Calculated properties

GGA-PBEsol predicts that Ag2ZnGeS2Se2 in Fmm2 has a V/N of 22 Å³/atom.
vdW-DF2 gives Sr4CrFeO6 in C2/m (+1.6% uniaxial strain along [001]) (remark: doubtful) a V/N of 16 Å³/atom.
HSE gives TaW2SiMo2 in I4/mmm a V/N of 15 Å³/atom.
LDA predicts that UGeTe in I4/mmm has a V/N of 23 Å³/atom. In experiments on it, the volume is 24.73 Å³/atom (diffraction).
r²SCAN+D3(BJ) predicts that SnPt4Te10 in C2/m (at 3 GPa) has a V/N of 25 Å³/atom.
r²SCAN gives Ba4Co4SiGe3 in I4mm (-1% biaxial strain in the (001) plane) a V/N of 27 Å³/atom.
HSE predicts that LiAlW2O8 in P-3m1 has a V/N of 13 Å³/atom.
LDA gives SnMoSe4 in C2/m a V/N of 23 Å³/atom.